Within hybrid DFT (HSE06), a Cr-for-Sn substitution in TiSnSe₄ in P3m1, trigonal (1 in every 4 substituted) (remark: doubtful: the moment doesn't fit the electron count, so bands are partly filled on this k-mesh) is found to have a calculated largest spacing between adjacent energy levels near the Fermi level of 0.228 eV, a calculated highest occupied to lowest unoccupied eigenvalue gap of 0.000 eV, a M_tot per cell of 2.5 μB and a maximum local spin moment of 3.111 μB.

Within PBE+D3(BJ), In substituting for Ge in KAgGeF6 in F-43m (1 in 4) is found to have a calculated largest spacing between adjacent energy levels near the Fermi level of 2.043 eV and a calculated highest occupied to lowest unoccupied eigenvalue gap of 0.000 eV.

Within hybrid DFT (HSE06), a neutral Te-on-Hg antisite (site 1 of 2) in ZnCd2Hg3S3Te3 in Cm (36-atom cell) is found to have a calculated largest spacing between adjacent energy levels near the Fermi level of 0.609 eV, a calculated highest occupied to lowest unoccupied eigenvalue gap of 0.609 eV, a M_tot per cell of 0.000 μB and a maximum local spin moment of 0.000 μB.

Within hybrid DFT (HSE06), Al substituting for C in CO2 in P3121 (1 in 18) is found to have a calculated largest spacing between adjacent energy levels near the Fermi level of 7.897 eV, a calculated highest occupied to lowest unoccupied eigenvalue gap of 0.417 eV, a M_tot per cell of 1 μB and a maximum local spin moment of 0.193 μB.

Within DFT (r2SCAN), a neutral F interstitial in K₂PtF₆ in P3̄, trigonal (27-atom supercell) is found to have a calculated largest spacing between adjacent energy levels near the Fermi level of 2.409 eV and a calculated highest occupied to lowest unoccupied eigenvalue gap of 0.692 eV.

BN in P6̄m2, hexagonal was studied in DFT (LDA), where its calculated largest spacing between adjacent energy levels near the Fermi level equals 4.158 eV and its calculated highest occupied to lowest unoccupied eigenvalue gap equals 4.158 eV. Measurements on it find an optical gap of 6.04 eV (deep-UV cryogenic micro-photoluminescence of the exciton).

A Cd-for-Ga substitution (site 1 of 2) in InGa₂P₃ in P3m1, trigonal (1 in every 8 substituted) was studied in DFT (r2SCAN), where its calculated largest spacing between adjacent energy levels near the Fermi level equals 1.295 eV and its calculated highest occupied to lowest unoccupied eigenvalue gap equals 0.000 eV.

A neutral Zn antisite on the S site (site 2 of 2) in Mg₂ZnS₃ in Immm, orthorhombic (30-atom supercell) was studied in DFT-PBE, where its calculated largest spacing between adjacent energy levels near the Fermi level equals 1.279 eV and its calculated highest occupied to lowest unoccupied eigenvalue gap equals 0.060 eV.